First-principles data

La4Cu4O4SSe3 (P4mm), -0.8% uniaxial strain along [110]; HSE06 hybrid DFT; computed smallest direct gap 2.772 eV; hole mass (harmonic mean over directions) 0.632 m_e
C22H10Cl4N2 (P-1); GW (G0W0@r2SCAN); computed smallest direct gap 3.385 eV
Cs2KIrO6 (Fm-3m); HSE06 hybrid DFT; computed smallest direct gap 1.500 eV
C10H10F4N2Pt (C2/m); GW (G0W0@HSE06); computed smallest direct gap 3.456 eV
CdSnN2 (I-42d); HSE06 hybrid DFT; computed smallest direct gap 0.580 eV
In2Al5P5Sb2 (R3m), +1.5% uniaxial deformation along [11-20]; r2SCAN meta-GGA; computed smallest direct gap 0.697 eV
Xe (P6_3/mmc); HSE06+D3; computed smallest direct gap 7.382 eV; hole mass (harmonic mean over directions) 2.186 m_e; shear modulus (Hill average) 0.88 GPa; Young's modulus (Hill average) 2.25 GPa; elastic constant C11 2.96 GPa; elastic constant C12 1.28 GPa; vs lab value: Xe (Fm-3m): band gap 9.28 eV (experimental value quoted from Haensel et al.)
orthorhombic ZnGeN2, +2.25% uniaxial deformation along [100]; mBJ; computed smallest direct gap 2.876 eV; vs lab value: unstrained ZnGeN2 (Pna21): band gap 3.2 eV (powder, diffuse reflectance at room temperature)